{"compound": "L12 Mn₃Ir", "space_group": "Pm3̄m", "observed": "a = 3.77 Å", "method": "optB88-vdW", "lattice constant a [Å]": 3.679}